PET-OMat-S (machine-learned potential) run on B3InN4 (Pm) finished: volume per atom = 8.9 Å³ per atom
PBEsol run on AlB2P2As (P3m1) finished: volume per atom = 14.5 Å³ per atom
PBE run on CGeSi8Sn6 (Cm) finished: volume per atom = 24.4 Å³ per atom
MACE-MPA-0+D3(BJ) (machine-learned potential) run on α-quartz SiO2 (P3221) finished: volume per atom = 12.7 Å³ per atom [experimental value: volume = 12.56 Å³/atom (diffraction)]
PBE+D3(BJ) run on GeN4SiZn2 (Pc) finished: volume per atom = 11.0 Å³ per atom
PET-OMat-S (machine-learned potential) run on O5PV (C2/m) (remark: doubtful: it relaxed to a cell whose proportions differ from the given one's by over 8%) finished: volume per atom = 13.3 Å³ per atom [experimental value: O5PV (Pnma): volume = 11.87 Å³/atom (diffraction)]
LDA run on yttrium oxide (Y2O3) (R-3c) finished: volume per atom = 13.8 Å³ per atom [experimental value: Y2O3 (Ia-3): volume = 15.07 Å³/atom (298 K, diffraction)]
PBEsol run on zinc-blende Si0.5Ge0.5 finished: volume per atom = 21.2 Å³ per atom